Task: estimate the HSE12s+SOC result for CdZn2Se3 [P31m].
Answer: calculated E$_g$ (direct) 1.951 eV

Q: What does HISS give for the (100) face of AsHLi$_2$Sr [Cmcm] (6.3 Å film)?
A: The calculated E$_g$ (direct) is 2.147 eV.

Task: estimate the DFT (r2SCAN) result for the (100) face of Al$_2$AsIn$_3$Sb$_4$ [C2] (9.9 Å film).
Answer: calculated E$_g$ (direct) 1.049 eV

Q: What does HISS give for the (010) face of AsGa$_2$In$_2$P$_3$ [Cm] (8.1 Å film)?
A: The calculated E$_g$ (direct) is 2.670 eV.

Q: What does HSEsol give for a sheet of HgTeSe2 [C2/m] (2 layers)?
A: The calculated E$_g$ (direct) is 1.296 eV.

Q: What does hybrid DFT (HSE06) give for the (100) face of FH$_5$Rb$_2$Si [I4mm] (11.4 Å film)?
A: The calculated E$_g$ (direct) is 3.639 eV.

Q: What does hybrid DFT (HSE06) give for monoclinic NaSbS2 [C2/c]?
A: The calculated E$_g$ (direct) is 1.648 eV.
Measurements on NaSbS2 (alloy, Fm-3m) find a smallest direct gap of 2.0 eV (film, optical absorption).

Q: What does DFT (LDA) give for the (110) face of chalcopyrite silver indium diselenide (4.3 Å film)?
A: The calculated E$_g$ (direct) is 1.943 eV.
Measurements on bulk AgInSe2 (chalcopyrite, I-42d) find a band gap of 1.24 eV.